Computed values

Task: estimate the r²SCAN+U result for ordered CuTa$_{0.5}$Nb$_{0.5}$O$_{3}$ (No. 12).
Answer: cell volume per atom 13.7 Å3/atom

Task: estimate the r2SCAN result for Au$_{3}$SbO$_{4}$ (No. 121).
Answer: cell volume per atom 17.0 Å3/atom

Q: What does r²SCAN+rVV10 give for ordered InAs$_{0.25}$P$_{0.75}$ (No. 186)?
A: The cell volume per atom is 26.1 Å3/atom.

Q: What does r2SCAN give for alpha-LiAlO2 (R-3m)?
A: The cell volume per atom is 8.0 Å3/atom.
Measurements on LiAlO2 (P41212) find a volume of 10.43 Å³/atom (345 K, diffraction).

Q: What does r2SCAN give for TaLuPbCaO$_{6}$ (No. 4)?
A: The cell volume per atom is 13.4 Å3/atom.

Task: estimate the r2SCAN result for Tb$_{3}$PS$_{2}$ (No. 71).
Answer: cell volume per atom 21.9 Å3/atom

Q: What does r2SCAN give for AlZr6N4 (Cmcm)?
A: The cell volume per atom is 14.4 Å3/atom.

Task: estimate the r2SCAN result for Al$_{2}$CaSi$_{2}$As$_{2}$ (No. 166).
Answer: cell volume per atom 22.2 Å3/atom